LuAgSi (P-62m): theory against experiment

Lattice constant a. Calculations give 6.909 Å with r2SCAN. In the lab it is 6.923 Å.

Lattice constant c. Calculations give 4.119 Å with r2SCAN. Measurements give 4.11 Å.